Calculated properties

Task: estimate the CHGNet 0.3.0 (machine-learned potential) result for TiWO5 (Amm2).
Answer: volume 13.4 Å³/atom

Task: estimate the rVV10 result for Sn3ZnO4 (P4mm).
Answer: volume 18.1 Å³/atom

Task: estimate the DFT (LDA) result for Hf5C3Sn2 (C2/m) (at 3 GPa).
Answer: volume 15.4 Å³/atom

Q: What does DFT-PBEsol give for bct Sn (I4/mmm)?
A: The volume is 26.1 Å³/atom.
Experiment gives it a volume of 29.51 Å³/atom (diffraction).

Q: What does DFT-PBE give for WMo2Ni2 (C2/m) (+2% axial strain in the [100] direction)?
A: The volume is 14.1 Å³/atom.

Task: estimate the DFT-PBE result for Cs2Sn2Cl3Br3 (P4mm) (+0.8% axial strain in the [100] direction).
Answer: volume 38.5 Å³/atom

Task: estimate the optB88-vdW result for MoSeTe (P-6m2).
Answer: volume 24.3 Å³/atom

Q: What does PET-OMAD-S (machine-learned potential) give for BiSbO4 (P-4m2) (at 5 GPa)?
A: The volume is 12.2 Å³/atom.
In the lab, BiSbO4 (C2/c) at ambient pressure shows a volume of 12.86 Å³/atom (293 K, diffraction).